DFT results

Task: estimate the LDA result for ordered CaMg1.75Zn0.25 (No. 38) (+1% biaxial strain in the (001) plane) (remark: doubtful).
Answer: strain energy per atom 1.491 meV per atom

Q: What does PBEsol give for BeZn2S2Se (P3m1) (remark: without LO-TO splitting)?
A: The highest-frequency Γ mode without LO–TO splitting is 534 cm-1.

Q: What does MACE-MPA-0 (machine-learned potential) give for MnZrO3 (No. 161) (-3% biaxial strain in the (0001) plane, other dimensions held)?
A: The strain energy per atom is 31.51 meV per atom and the average in-plane stress (tensile positive) is -13.63 GPa.

Q: What does PBEsol give for Mo3Fe3Sn2 (No. 38) (+2.4% uniaxial strain along [001])?
A: The calculated band gap E_g is 0.00 eV.

Task: estimate the Stillinger-Weber (force field) result for ordered CdS0.1Se0.9 (No. 8) (+3% shear strain between [010] and [100]).
Answer: strain energy per atom 2.656 meV per atom and τ_shear 1.002 GPa

Q: What does PBE give for Li3Pb (No. 225) (on the lattice of Li3Au)?
A: The calculated band gap E_g is 0.00 eV.

Q: What does PET-OMAD-S (machine-learned potential) give for ordered In0.4Al0.6N (No. 166) (+2.4% biaxial strain in the (0001) plane)?
A: The cell volume per atom is 10.4 Å^3/atom.

Task: estimate the WC result for NaVO2 (C2/m) (+2.4% biaxial strain in the (100) plane).
Answer: electronic DOS in a window of about ±0.4 eV centered on the Fermi energy 0.590 states/eV per atom and maximum atom-resolved spin moment 1.229 μB
In the lab, unstrained NaVO2 (C2/m) shows an ordered moment of 0.98 μB (powder, for V).